DFT results

According to PBEsol, C [Fd-3m] (-1.6% biaxial strain in the (001) plane) has an atomic volume of 5 Å^3/atom. In experiments on unstrained C (Fd-3m), the volume is 5.67 Å³/atom (diffraction).